First-principles data

Ni4TiZrHfAs3P [No. 6], (001) plane strained biaxially by +1% / PBEsol+DMFT / maximum long-time d-shell magnetic moment in the paramagnetic phase 0.109 Bohr magnetons / largest equal-time local magnetic moment of any d shell 1.619 Bohr magnetons / QP mass enhancement 1.181
Ga3Pd4MgCa2 [No. 115] / r2SCAN meta-GGA / mass per unit volume 6.473 g/cm3 / average nearest-neighbour interatomic distance 2.666 Å / a 4.102 Å / lattice parameter c 11.27 Å / average Pd-site bond length (first coordination sphere) 2.571 Å
AuUAs2 [No. 129] / SCAN+rVV10 (remark: doubtful: it includes the strain energy of another functional's geometry) / E_f -0.41 eV/atom
CoIrAl2Cu2 [C2/m] / r2SCAN meta-GGA (remark: doubtful: the cells may differ in a second way, such as a distortion that only some of them made, so their differences needn't come from the stated change) / DOS near EF (about ±0.2 eV) 0.467 states/eV per atom
ZrBaN2 [No. 129], uniaxial strain ε = +1.5% along [001] / DSH / theoretical bandgap 2.40 eV [observed: unstrained ZrBaN2 (P4/nmm): band gap 1.97 eV (polycrystal, optical absorption edge)]
PoCl2 [P4/mmm], started as Pmmm / PET-MAD-S 1.6 (machine-learned potential) / C11 94.21 GPa / C12 19.44 GPa / C13 35.93 GPa / C33 101.4 GPa / C44 -8.86 GPa / energy per atom referenced to the P4/mmm structure 0.00 meV per atom
BeO [No. 136], +3% (100) biaxial strain, out-of-plane dimension fixed / HSE06 hybrid DFT / E_onset (α = 10 μm⁻¹) 9.290 eV / R(589 nm) 5.729 % / refractive index at a wavelength of 589 nm 1.629 / optical extinction coefficient at a wavelength of 589 nm 0.000 / refractive index at a wavelength of 193 nm 1.735 / optical extinction coefficient at a wavelength of 193 nm 0.000 [observed: unstrained BeO (hexagonal, P63mc): refractive index 1.719 (293 K)]
GaIn4B2P7 [No. 44] / MACE-MPA-0 (machine-learned potential) / bulk modulus 70 GPa
GaEuSi [No. 194] / DFT (PBEsol) / mass per unit volume 6.629 g/cm3 / average nearest-neighbour interatomic distance 2.631 Å / a 4.123 Å / lattice parameter c 17.00 Å / mean Si-site bond distance (CN = 3) 2.398 Å
GaCo3 [No. 225] / LDA (VWN) / DOS near EF (about ±0.2 eV) 1.361 states/eV per atom / average electron speed at the Fermi level 1.989 10⁵ m/s / degree of spin polarisation around EF -66.11 % / maximum spin magnetic moment on a single atom 1.658 Bohr magnetons
CsCl-type LaSb [Pm-3m] / r2SCAN meta-GGA / E_f -1.21 eV/atom [observed: LaSb (NaCl type, Fm-3m): formation enthalpy -70.8 kcal/mol]
TlHgCsCl6 [No. 149], ε = +3% along [11-20], all other strain components zero / DFT (PBEsol) / average electron effective mass 0.85 m_e
Co3W [No. 187] / PBEsol+DMFT / maximum long-time d-shell magnetic moment in the paramagnetic phase 0.803 Bohr magnetons / largest equal-time local magnetic moment of any d shell 1.623 Bohr magnetons / QP mass enhancement 1.977
PbNiBiF [P4/nmm], +0.75% uniaxial strain along [001] / WC (remark: doubtful: the k-mesh, or the interpolation on it, may be too coarse) / DOS near EF (about ±0.2 eV) 0.620 states/eV per atom
Y2Ba2O5 [No. 12] / r2SCAN meta-GGA / E_onset (α = 10 μm⁻¹) 4.985 eV / R(589 nm) 11.78 % / refractive index at a wavelength of 589 nm 2.045 / optical extinction coefficient at a wavelength of 589 nm 0.000 / refractive index at a wavelength of 193 nm 2.561 / optical extinction coefficient at a wavelength of 193 nm 0.688
AgCu7 [No. 225], in the Pd7Ag lattice / r2SCAN meta-GGA / average nearest-neighbour interatomic distance 2.780 Å / mean Cu-site bond distance (CN = 12) 2.780 Å
YSc2Sn4 [Immm] / DFT-LDA (remark: doubtful: it includes the strain energy of another functional's geometry) / E_f -0.56 eV/atom
TiCaSeO6 [No. 149] / HSE06 hybrid DFT / theoretical bandgap 3.71 eV
In2Mn [No. 123] / DFT (PBEsol) / DOS near EF (about ±0.2 eV) 0.600 states/eV per atom / average electron speed at the Fermi level 4.640 10⁵ m/s / degree of spin polarisation around EF -21.63 % / arithmetic mean of the Voigt and Reuss shear moduli 47.82 GPa / Hill Young's modulus EH 119.4 GPa / C11 156.9 GPa
Pt2Pb3 [P-3m1] / PET-OMat-S (machine-learned potential) / bulk modulus 63 GPa
La2LiO3H [No. 71], shear strain of +4.5% between the [100] and [010] directions / DD-RSH-CAM / theoretical direct gap Eg,dir 4.692 eV
rhombohedral MoLu6O12 [No. 148] / r2SCAN meta-GGA (remark: doubtful) / average electron effective mass 2.99 m_e
Zn3CdGeO6 [No. 160] / r2SCAN meta-GGA / theoretical bandgap 0.24 eV
PtRuCa2O6 [No. 12] / mBEEF / E_f -1.93 eV/atom